- TaBO4 [I41/a], (211) surface: r2SCAN surface energy per unit area 0.72 J/m^2
- MnNi₄Al₂Ge [R3̄m, rhombohedral]: r2SCAN largest atomic magnetic moment 3.67 μB, magnetization 0.00 T, magnitude of the spin polarisation P at the Fermi energy 0.00 %, energy of the lowest non-ferromagnetic order relative to the ferromagnetic state -14 meV per magnetic atom
- TiGeO₄ [Cmmm, orthorhombic]: r2SCAN high-frequency dielectric constant ε∞ (r2SCAN) 5.38
- rhombohedral molybdenum disulfide: HSE06 theoretical electronic band gap 1.43 eV
- ThCu₂P₂ [P3̄m1, trigonal], temperature: 300: Boltzmann equation in PET-MAD, on a structure that the potential relaxed and DFT didn't average lattice thermal conductivity at 300 K from the Boltzmann transport equation with a machine-learned potential 4.97 W/m-K, κph at 300 K along the most thermally conductive direction, from the BTE using a machine learning potential (MLP) 6.65 W/m-K, smallest principal value of the MLIP-based BTE lattice thermal conductivity tensor at 300 K 1.62 W/m-K, MLIP-based Boltzmann-transport lattice thermal conductivity anisotropy (highest/lowest direction) at 300 K 4.09, average isotopically pure lattice thermal conductivity at 300 K (BTE, machine-learning potential) 5.00 W/m-K, MLIP-predicted mean relative line width of the phonon modes at 300 K from the Peierls-Boltzmann equation 1.80 %
- 1T-iridium ditelluride: optB86b-vdW average volume per atom 24.5 A^3/atom [lab value: IrTe2 (C2): volume = 23.77 Å³/atom (100 K, diffraction)]
- Ba3CaCe4As8 [R-3m]: r2SCAN+rVV10 ρ_calc 5.63 g/cc, signed distance to the hull of all other phases (positive above) 49 meV atom⁻¹, energy of cohesion 4.64 eV atom⁻¹
- CsBaVSe₄ [Pnma, orthorhombic]: r2SCAN bulk modulus B0 13 GPa
- Au3ScO6 [P-1], temperature: 300: Boltzmann equation in r2SCAN average lattice thermal conductivity at 300 K from the Boltzmann transport equation with r2SCAN 10.33 W/m-K, minimum over directions of the lattice thermal conductivity κl at 300 K from r2SCAN Boltzmann transport 4.37 W/m-K, anisotropy factor κ_lat(max)/κ_lat(min) at T = 300 K from the BTE with the r2SCAN meta-GGA 3.53, average frequency-normalised phonon linewidth at 300 K (Boltzmann transport, r2SCAN) 1.42 %, proportion of κL due to wave-like phonon tunnelling at 300 K (Boltzmann equation, r2SCAN) 2.21 %
- sillenite-type Bi₁₂AlO₂₀: r2SCAN magnetic moment 0.00 μB per atom
- VSO₄ [Cmcm, orthorhombic], temperature: 300: r2SCAN four-phonon contribution to the total scattering rate of heat-carrying phonons at 300 K (BTE, r2SCAN) 9.5 %, mean free path above which phonons carry half of the heat at 300 K (Boltzmann transport, r²SCAN) 35.3 nm
- TlSbP2S6 [P21]: r2SCAN shear modulus μ 9 GPa, Young's modulus E 22 GPa
- Ta2BBi [Cmcm]: r2SCAN average volume per atom 18.5 A^3/atom
- hexagonal barium aluminate [P6₃, hexagonal], wavelength: 193, thickness: 2000, diameter: 50, bias: 3, gap: HSE06, bands: semilocal: HSE06, with r2SCAN's spin-orbit correction theoretical photodiode Eg 5.80 eV
- Cu3Mn3O8 [P43212]: r2SCAN+U shear modulus μ 52 GPa, Young's modulus E 140 GPa
- RuBe₃ (2 1 0) surface [Pmma, orthorhombic]: r2SCAN surface energy per unit area 2.74 J/m^2
- RbCrN2 [Fd-3m]: r2SCAN largest atomic magnetic moment 0.91 μB, magnetization 0.17 T, magnitude of the spin polarisation P at the Fermi energy 47 %, energy of the lowest non-ferromagnetic order relative to the ferromagnetic state 15 meV per magnetic atom
- TaSiAs (0 0 1) surface [P4/nmm, tetragonal]: r2SCAN surface energy per unit area 0.93 J/m^2
- TiMo₂C₂ [P3̄m1, trigonal]: anisotropic Eliashberg theory in r2SCAN Tc (anisotropic Eliashberg, r2SCAN) 1.2 K
- NaLi3Mg2Cd2Bi4 [P-42m]: HSE06 (remark: without spin-orbit coupling) theoretical electronic band gap 0.25 eV
- 1T-silicon ditelluride: r2SCAN+D4 magnetic moment 0.00 μB per atom
- Y₃AlO [Pm3̄m, cubic], spin-orbit: if heavy: anisotropic Eliashberg theory in r2SCAN r2SCAN superconducting critical temperature from the anisotropic Eliashberg equations with any spin–orbit coupling (SOC) correction applied 1.0 K
- Zr₂Nb₂In [P4/nmm, tetragonal]: linear response in r2SCAN electron-phonon coupling constant λ 1.12
- GaSiAs (1 0 1) surface [P2₁2₁2₁, orthorhombic]: r2SCAN (remark: may be polar) surface energy per unit area 0.79 J/m^2
- B₈AsP [R3m, rhombohedral]: r2SCAN+rVV10 bulk modulus B0 186 GPa
- thallium hexafluorophosphate [C2/c, monoclinic]: the Bethe-Salpeter equation (on r2SCAN's bands) Bethe-Salpeter binding energy Eb of the first singlet exciton 1.720 eV, singlet–triplet energy gap ΔEST 1999.3 meV, first bright exciton's oscillator strength in its most strongly absorbed polarisation 18.7 per nm³, total oscillator strength f_tot of the first bright exciton 6.22 per nm³, E(first non-dark singlet) − E(S1) 0.000 meV, E(first bright exciton) − E(S1) 0.000 meV
- trifluoramine oxide [R3m, rhombohedral]: r2SCAN+rVV10 theoretical electronic band gap 6.07 eV
- BeGa₂GeN₄ [I4̄2m, tetragonal], temperature: 300, mass of: Be, mass: 65.4: Boltzmann equation in r2SCAN+rVV10, with Be's mass set to 65.4 directionally averaged κL at 300 K from the r2SCAN phonon BTE with one element's mass altered 63.73 W/m-K, maximum directional κL at 300 K from the r2SCAN phonon Boltzmann transport equation with one element's mass modified 65.05 W/m-K, lattice thermal conductivity along the least conductive direction at 300 K (BTE, r2SCAN, one element's atomic mass modified) 63.07 W/m-K, ratio of κph along the most conductive direction to that along the least conductive at 300 K with one element assigned a different mass (Boltzmann transport, r²SCAN meta-GGA) 1.03, orientationally averaged lattice thermal conductivity κl at 300 K with monoisotopic elements and mass substitution on one species (Peierls–Boltzmann equation, r2SCAN) 68.04 W/m-K, average frequency-normalised phonon broadening at 300 K from Boltzmann transport in r2SCAN with a modified mass for one element 0.41 %
- Ba₂CuWO₆ [I4/mmm, tetragonal], temperature: 300: r2SCAN+U (remark: without scattering by spins) lattice thermal conductivity along the most conductive direction at 300 K (BTE, r2SCAN+U) 5.89 W/m-K, orientation-averaged κph at 300 K with all elements monoisotopic (Boltzmann transport, r2SCAN with a Hubbard U correction) 5.06 W/m-K, r2SCAN+U phonon thermal conductivity in the a direction at 300 K from Boltzmann transport theory 5.89 W/m-K, b-axis κL at 300 K from the phonon BTE with r2SCAN+U 5.89 W/m-K, lattice thermal conductivity along the c axis at 300 K (BTE, r2SCAN+U) 3.35 W/m-K
- molybdenum diselenide [P31m, trigonal]: HSE06 theoretical electronic band gap 0.60 eV [lab value: MoSe2 (P63/mmc): band gap = 1.2 eV (single crystal, optical absorption)]
- Ta₃NbC₄ [Cmmm, orthorhombic]: Eliashberg theory (on r2SCAN's linear response, with PBEsol's spin-orbit correction) Sommerfeld constant from r2SCAN with any spin-orbit coupling correction included 11.12 mJ/(mol K²), r2SCAN superconducting critical temperature from the anisotropic Eliashberg equations with any spin–orbit coupling (SOC) correction applied 11.9 K, electron-phonon coupling constant λ 0.93, r2SCAN-based isotropic Migdal–Eliashberg critical temperature corrected for spin-orbit interaction where applicable 11.9 K, relative spread of the superconducting gap over the Fermi surface (r2SCAN, with any SOC correction) 25 %, intrinsic London penetration depth from r²SCAN, with any correction for spin-orbit coupling 37 nm
- spinel magnesium gallate (1 0 0) surface [Fd3̄m, cubic]: r2SCAN (remark: may be polar) surface energy per unit area 2.09 J/m^2